First-principles data

[r2SCAN+rVV10] NaTlBeI₄ (space group P2₁/m): average Bader charge of Na = 0.88 e, average Bader charge of Tl = 0.65 e, average Bader charge of Be = 1.62 e, average Bader charge of I = -0.79 e
[r²SCAN] La5CuZn4 (space group P4/mmm): La–Cu nearest-neighbor distance = 3.19 Å, La–Zn nearest-neighbor distance = 3.23 Å
[r²SCAN] LaCuAuIn (space group F4̄3m), 197Au Mössbauer spectroscopy: quadrupole splitting ΔEQ of Au = 0.00 mm/s
[r2SCAN+rVV10] Pb2AuUS5 (space group Cmc21): Au–S nearest-neighbor distance = 2.41 Å, U–S nearest-neighbor distance = 2.59 Å, Pb–S nearest-neighbor distance = 2.78 Å
[r²SCAN] Cu₃MoS₄ (space group P4̄3m): calculated band gap = 0.0 eV
[r²SCAN] HfRuGa (space group P6̄2m): Hf 5d projected DOS at the Fermi level (states/eV per Hf atom) = 0.45, Ru 4d projected DOS at the Fermi level (states/eV per Ru atom) = 0.22, Ga 4s projected DOS at the Fermi level (states/eV per Ga atom) = 0.015, Ga 4p projected DOS at the Fermi level (states/eV per Ga atom) = 0.091
[HSE] Mg₃₀CdZnO₃₂ (space group P4/mmm): calculated Eg (with SOC) = 5.30 eV
[r2SCAN+U] Li₄NiV₃(PO₄)₄ (space group Pm): distance to the convex hull = 32 meV per atom, theoretical density = 3.58 g cm⁻³
[r2SCAN+rVV10] Nd₅Bi₃ (space group P6₃/mcm): principal EFG component Vzz at the Bi site = 15.4 ×10²¹ V/m², (Vxx − Vyy)/Vzz at the Bi site = 0.61, magnitude of the Bi quadrupole coupling constant = 157 MHz, position of the highest-frequency peak in the bismuth NQR spectrum = 25.3 MHz
[r²SCAN] Tl₂Rh₂SnO₆ (space group C2/m): Rh–O nearest-neighbor distance = 2.07 Å, Sn–O nearest-neighbor distance = 2.10 Å, Tl–O nearest-neighbor distance = 2.77 Å
[r²SCAN] CaPd₂AsP (space group I4mm): As–P nearest-neighbor distance = 2.32 Å, Pd–P nearest-neighbor distance = 2.43 Å, Ca–As nearest-neighbor distance = 3.18 Å
[HSE] InGaS₃ (space group Cmc2₁): calculated band gap = 2.8 eV; vs measured: InGaS3 (P61): band gap 2.73 eV (imaging spectroscopic ellipsometry)
[r2SCAN+rVV10] Sr₂C₂At (space group C2/c): number of 2p electrons per carbon atom in filled states = 3.4, barycentre of the filled part of the C 2p band referenced to the Fermi energy = -4.74 eV, number of 6p electrons per astatine atom in filled states = 5.7, barycentre of the filled part of the At 6p band referenced to the Fermi energy = -4.96 eV
[r²SCAN] Ca₆InO₈ (space group Fm3̄m): calculated band gap = 0.0 eV
[r²SCAN] CoMo₂Sb₂O₁₀ (space group C2/c), 121Sb Mössbauer spectroscopy: isomeric shift of Sb referred to InSb = -4.09 mm/s, Sb quadrupole interaction eQV_zz = 17.18 mm/s, principal EFG component Vzz at the Sb site = -39.2 ×10²¹ V/m², (Vxx − Vyy)/Vzz at the Sb site = 0.17
[r2SCAN+rVV10] Y6Ge2AsTe3 (space group C2/m): average Bader charge of Y = 1.74 e, average Bader charge of Ge = -2.13 e, average Bader charge of As = -1.93 e, average Bader charge of Te = -1.42 e
[r2SCAN+U] CrPaSiO₆ (space group P3̄1c): volume = 11 Å³/atom
[r²SCAN] MgTa2N4 (space group Cmcm): bandgap pressure coefficient αP = -15.1 meV/GPa, calculated volume deformation potential of the band gap aV = 3.26 eV, calculated volume deformation potential of the minimum direct band gap = 2.63 eV, K = 217 GPa
[r²SCAN] Sr₂PtCu₃ (space group Pmm2): ΔHf = -0.3 eV per atom
[r²SCAN] LaInWO₆ (space group P3̄1c): magnitude of the In quadrupole coupling constant = 74.3 MHz, position of the highest-frequency peak in the indium NQR spectrum = 12.4 MHz, principal EFG component Vzz at the W site = 3.54 ×10²¹ V/m², (Vxx − Vyy)/Vzz at the W site = 0.00, principal EFG component Vzz at the O site = -1.83 ×10²¹ V/m², (Vxx − Vyy)/Vzz at the O site = 0.92
[r2SCAN+rVV10] NaLaSn₂Se₄ (space group P2/m): ΔHf = -1.2 eV per atom
[r²SCAN] ScMgAg4 (space group C2/m): σ_abs/V for a small spherical nanoparticle in water at λ = 400–700 nm = 20 μm²/μm³, σ_abs/V for a small spherical nanoparticle in water at λ = 700–1350 nm = 6.4 μm²/μm³
[r²SCAN] MnPdAs₂ (space group Pmn2₁): number of 4p electrons per arsenic atom in filled states = 3.7, barycentre of the filled part of the As 4p band referenced to the Fermi energy = -3.75 eV
[r2SCAN+rVV10] Ge₄SiS₆ (space group Cc): elastic modulus c46 = -3.3 GPa
[HSE] Tl2InUS4 (space group P2/m): calculated band gap = 0.0 eV
[r2SCAN+rVV10] TlBr2Cl (space group Pnna): Tl–Cl nearest-neighbor distance = 2.64 Å, Tl–Br nearest-neighbor distance = 2.68 Å
[r²SCAN] TlNbV2O8 (space group Pnma): principal EFG component Vzz at the Tl site = -5.95 ×10²¹ V/m², (Vxx − Vyy)/Vzz at the Tl site = 0.96, principal EFG component Vzz at the Nb site = -2.07 ×10²¹ V/m², (Vxx − Vyy)/Vzz at the Nb site = 0.53, magnitude of the Nb quadrupole coupling constant = 16.0 MHz, position of the highest-frequency peak in the niobium NQR spectrum = 2.60 MHz
[r²SCAN] ZrCu2P2 (space group Cmcm): Cu–P nearest-neighbor distance = 2.37 Å, P–P nearest-neighbor distance = 2.53 Å, Zr–P nearest-neighbor distance = 2.72 Å
[r²SCAN] BaPt₂In (space group P6₃/mmc): σ_abs/V for a small spherical nanoparticle in water at λ = 400–700 nm = 25 μm²/μm³, σ_abs/V for a small spherical nanoparticle in water at λ = 700–1350 nm = 5.8 μm²/μm³
[r2SCAN+U] RbK₂CrF₆ (space group P2₁/c): Cr atomic magnetic moment μ(Cr) = 2.42 μB
[r2SCAN+U] LiCo₂O₄ (space group P2/m): K/G = 1.67, P-wave velocity VP = 6.25 km/s, speed of sound (transverse waves) = 3.61 km/s, average sound velocity = 4.00 km/s, T_Debye = 567 K, κph,min = 1.7 W/m-K
[r²SCAN] YHfGa3 (space group Cmcm): Ga–Ga nearest-neighbor distance = 2.36 Å, Hf–Ga nearest-neighbor distance = 2.73 Å, Y–Ga nearest-neighbor distance = 3.06 Å